Simulation summary

When tetragonal BaPbTi2O6 (P4/mmm) is calculated with DFT (PBE), the volume is 13 Å³/atom.
We ran DFT (PBE) on rhombohedral Ba2LaTaO6 (R-3) (under uniaxial strain of -1.5% in the [0001] direction) (remark: doubtful) and found that its hole mass (harmonic mean over directions) is 3.040 m_e.
We ran DFT (PBEsol) on Sr2CoVO6 (P4/mmm) (at 8 GPa) and found that its density of states within about 0.2 eV of the Fermi level is 0.401 states/eV per atom and its spin polarisation near the Fermi level is -61.80 %.
We ran DFT (PBE) on YRuBi (F-43m) and found that its bulk modulus is 90 GPa.
We ran DFT (PBE) on cubic tungstia (+1% (001) biaxial strain) and found that its volume is 14 Å³/atom. In the lab, unstrained WO3 (P21/c) shows a volume of 13.24 Å³/atom (diffraction).
We ran DFT (PBEsol) on tetragonal Gd2AuSn4 (P-4m2) (under uniaxial strain of -2.4% in the [100] direction) and found that its density of states within about 0.2 eV of the Fermi level is 0.516 states/eV per atom, its spin polarisation near the Fermi level is -19.77 %, its largest spin moment on one atom is 6.796 μB, its energy relative to the unstrained cell is 2.671 meV/atom and its uniaxial stress, positive in tension is -1.332 GPa.
We ran GLLB-SC on w-boron nitride (uniaxial strain ∥ [11-20]: +3%, transverse dimensions constant) and found that its computed smallest direct gap is 10.43 eV. As measured, BN (hexagonal (layered), P63/mmc) has a smallest direct gap of 6.42 eV (film, 300 K, photocurrent excitation spectroscopy).
When monoclinic ordered Zr0.25Ti0.75GeSi (C2) (under uniaxial strain of +1% in the [001] direction) is calculated with DFT (r2SCAN), the density of states within about 0.4 eV of the Fermi level is 0.348 states/eV per atom, the energy relative to the unstrained cell is 1.466 meV/atom and the uniaxial stress, positive in tension is 3.094 GPa.
We ran PBE+D3(BJ) on hexagonal FeNbS4 (P-6m2) and found that its energy of formation is -0.8 eV/atom.
When tetragonal HfZr2GeO8 (P-4m2) is calculated with SevenNet-l3i5 (machine-learned potential), the energy of formation is -2.8 eV/atom.
We ran SevenNet-l3i5 (machine-learned potential) on orthorhombic Fe3Co5 (Amm2) (-2.4% (001) biaxial strain) and found that its volume is 11 Å³/atom.
We ran DFT (PBEsol) on Na2PtO6 (R-3) (at 6 GPa) and found that its computed band gap is 1.1 eV.
When monoclinic ordered WS0.5Se1.5 (C2/m) is calculated with GFN1-xTB (tight binding), the volume is 18 Å³/atom.
When tetragonal ordered Ge0.5Si2.5N4 (I-4) ((110) in-plane biaxial strain of +2%, no out-of-plane cell relaxation) is calculated with DFT (r2SCAN), the mean distance to the nearest neighbour is 1.765 Å, the shortest distance from Si to its first shell of neighbours is 1.740 Å and the longest distance from Si to its first shell of neighbours is 1.788 Å.
When tetragonal ZrSiN2 (P4/mmm) is calculated with MACE-MPA-0 (machine-learned potential), the bulk modulus is 238 GPa.
When tetragonal Fe2Co3Pt3 (P4mm) (under uniaxial strain of +1% in the [100] direction) is calculated with DFT (PBEsol), the density of states within about 0.2 eV of the Fermi level is 0.839 states/eV per atom, the spin polarisation near the Fermi level is -36.77 %, the largest spin moment on one atom is 2.903 μB, the energy relative to the unstrained cell is 0.745 meV/atom and the uniaxial stress, positive in tension is 1.887 GPa.